With r²SCAN, we obtain for InTi4C2S in P-6m2 a number of 3d electrons per titanium atom in filled states of 2.8, a barycentre of the filled part of the Ti 3d band referenced to the Fermi energy of -2.66 eV, a number of 5s electrons per indium atom in filled states of 1.2, a barycentre of the filled part of the In 5s band referenced to the Fermi energy of -5.41 eV, a number of 5p electrons per indium atom in filled states of 2.3 and a barycentre of the filled part of the In 5p band referenced to the Fermi energy of -2.75 eV.
With GW (G0W0@r²SCAN), we obtain for ZrBaO3 in I4/mcm a calculated bandgap of 5.2 eV. When ZrBaO3 (cubic perovskite, Pm-3m) is measured, the band gap is 4.74 eV (UV-visible transmittance).
Calculations on La4BBrCl4 in C2/m with r²SCAN+rVV10 yield an absolute value of eQV_zz/h at the bromine nucleus of 57.0 MHz and a highest NQR transition frequency for Br of 28.5 MHz.
With r²SCAN, we obtain for AgAuF6 in P312 an energy separation between the two highest valence bands of 0.06 eV.
Calculations on CrTiO4 in P2/c with HSE yield a calculated smallest direct gap of 1.76 eV.
Calculations on MoWSe2S2 in P-3m1 with r²SCAN+rVV10 yield a conduction-band effective mass parallel to the ab plane of 0.29 m_0.
Calculations on Sr3Pt2Ga9 in Immm with r²SCAN yield a real part of the dielectric constant at a wavelength of 633 nm of -3.8 and an imaginary part of the dielectric function at 633 nm of 21.
Calculations on SrAgSe2O6 in C2/c with r²SCAN yield an average QTAIM charge of Ag of 0.98 e, an average QTAIM charge of Sr of 1.71 e, an average QTAIM charge of Se of 2.02 e and an average QTAIM charge of O of -1.12 e.